Computed values

rhombohedral Al$_{4}$NPAs$_{2}$ (space group R3m), at a pressure of 9 GPa; DFT (r2SCAN); cell volume per atom: 17.4 Å³ per atom
trigonal SrBa$_{2}$O$_{3}$ (space group P$\bar{3}$m1), at a pressure of 4 GPa; PW91; cell volume per atom: 19.4 Å³ per atom
orthorhombic HfAl$_{2}$SrO$_{6}$ (space group Imm2); DFT (LDA); cell volume per atom: 9.9 Å³ per atom
BaSrW2O8 (space group I-4), +1.5% biaxial strain in the (001) plane; PET-OMat-S (machine-learned potential); cell volume per atom: 16.8 Å³ per atom
cubic ordered HgSe$_{0.25}$Te$_{0.75}$ (space group P$\bar{4}$3m), uniaxial strain ∥ [111]: -3.6%; DFT (PBE); cell volume per atom: 34.7 Å³ per atom
Hf4WSi5 (space group R-3m), at 6 GPa; MACE-MPA-0 (machine-learned potential); cell volume per atom: 17.4 Å³ per atom
L10 NiFe (space group P4/mmm), -1% biaxial strain in the (001) plane; SevenNet-l3i5 (machine-learned potential); cell volume per atom: 11.2 Å³ per atom; vs experiment: unstrained NiFe (P4/mmm): volume = 11.49 Å³/atom (diffraction)
MoWB8 (space group C2/m), +1.2% uniaxial strain along [001]; DFT (PBEsol); cell volume per atom: 8.5 Å³ per atom
tetragonal TaNa$_{3}$O$_{8}$ (space group I$\bar{4}$2m); DFT (LDA); cell volume per atom: 11.5 Å³ per atom
TiSi2C2Sn (space group P3m1); PET-OMat-S (machine-learned potential); cell volume per atom: 14.4 Å³ per atom
orthorhombic CrAg$_{4}$NaO$_{4}$ (space group Pmmn); PBE+U; cell volume per atom: 15.1 Å³ per atom
tetragonal SnHfPb$_{2}$O$_{6}$ (space group I4/m); DFT (PBE); cell volume per atom: 14.0 Å³ per atom